Computed values

PbSrNa$_2$S$_4$ in No. 121, on the lattice of Na2SrGeS4 by GGA-PBEsol → theoretical band gap 1.71 eV
rock-salt KH by HSE06@PBE → theoretical band gap 4.51 eV
ordered Ga$_{0.4}$Al$_{0.6}$As in No. 160 by r²SCAN → theoretical band gap 1.48 eV
alpha-InCuSe$_2$, +1.6% biaxial strain in the (100) plane by DFT-LDA → theoretical band gap 0.00 eV [experiment: unstrained InCuSe2 (tetragonal, I-42d): band gap = 1.01 eV (direct)]
orthorhombic SnZnN$_2$ in No. 33 by GGA-PBE (remark: doubtful: the gap is so narrow that the bands may be crossed or inverted) → theoretical band gap 0.11 eV
AlScO$_3$ in No. 155 by GGA-PBEsol → theoretical band gap 4.36 eV
SrCaRu2O6 in Amm2, -2% uniaxial strain along [010] by GGA-PBEsol → theoretical band gap 0.00 eV
Li$_2$NaKSe$_2$ in No. 99 by PBE0@PBE → theoretical band gap 3.72 eV
Sc2CO5 in Imm2 by PBE+D3(BJ) → theoretical band gap 2.17 eV
ZnSe in No. 129 by HSE06@PBE → theoretical band gap 2.47 eV [experiment: ZnSe (F-43m): band gap = 2.6 eV (300 K)]
Pb$_2$NiLi$_6$ in No. 189 by GGA-PBEsol → theoretical band gap 0.00 eV
CdZnGe2O6 in R3 by r²SCAN → theoretical band gap 2.64 eV
Pd2Si in P63/mmc, at 6 GPa by r²SCAN → theoretical band gap 0.00 eV [experiment: Pd2Si (P-62m) at ambient pressure: band gap = 0 eV (a metal, no gap)]
GaLiS$_2$ in No. 164, +1.5% biaxial strain in the (0001) plane by GGA-PBEsol → theoretical band gap 1.47 eV [experiment: unstrained GaLiS2 (Pna21): band gap = 4.15 eV]
L10 FePt in P4/mmm, at 1.5 GPa by WC → theoretical band gap 0.00 eV
Cd$_2$SnPb$_2$Te$_5$ in No. 160 by B3LYP → theoretical band gap 0.39 eV
BiSc$_2$SbSe$_4$Te$_2$, two-dimensional structure, -2% biaxial strain in its plane by HSE → theoretical band gap 1.63 eV
LaHf2TaO8 in I-4 by revPBE → theoretical band gap 4.00 eV
Si-XII, -0.5% uniaxial strain along [0001] by GGA-PBE → theoretical band gap 0.00 eV [experiment: unstrained Si (adamantine, Fd-3m): band gap = 1.12 eV (300 K)]
VTl$_3$Se$_4$ in No. 217, -3% biaxial strain in the (001) plane by GGA-PBEsol → theoretical band gap 1.31 eV
VTiHfN$_3$ in No. 156, at 4 GPa by DFT-LDA → theoretical band gap 0.00 eV
HfTiO4 in C2/m, +3% biaxial strain in the (010) plane by HSE → theoretical band gap 4.21 eV [experiment: HfTiO4 (orthorhombic, Pbcn): optical gap = 3.42 eV (film, annealed, indirect allowed transition, XPS Hf:Ti 0.38:0.62, optical absorption)]
ordered W$_{0.5}$Mo$_{0.5}$Se$_2$ in No. 187 by HSE → theoretical band gap 1.40 eV [experiment: W0.5Mo0.5Se2 (monolayer, P63/mmc): optical gap = 1.57 eV (monolayer, 300 K, photoluminescence)]
chalcopyrite GaCuTe$_2$ by DFT-LDA (remark: doubtful: the gap is so narrow that the bands may be crossed or inverted) → theoretical band gap 0.05 eV [experiment: band gap = 1.2 eV]
ordered Sn$_{0.5}$Si$_{0.5}$O$_2$ in No. 44 by r²SCAN → theoretical band gap 3.53 eV
BiVO4 in P4/nbm, +2.4% uniaxial strain along [100], other dimensions held by GGA-PBEsol → theoretical band gap 1.44 eV
ordered Cd$_{0.5}$Zn$_{0.5}$Te in No. 31 by HSE06@PBE → theoretical band gap 1.61 eV
cubic perovskite SnPbO$_3$ in No. 221, at 2 GPa by GGA-PBEsol (remark: doubtful) → theoretical band gap 1.64 eV [experiment: SnPbO3 (Fd-3m) at ambient pressure: band gap = 2.8 eV (powder, UV-vis diffuse reflectance)]
half-Heusler YNiBi in F-43m by GGA-PBEsol → theoretical band gap 0.20 eV
CuFeSr$_2$O$_6$ in No. 225 by GGA-PBEsol → theoretical band gap 0.00 eV
FeMgSe$_2$ in No. 8 by GGA-PBE → theoretical band gap 0.00 eV
cubic Laves phase Co$_2$Lu by DFT-LDA → theoretical band gap 0.00 eV [experiment: band gap = 0 eV (a metal, no gap)]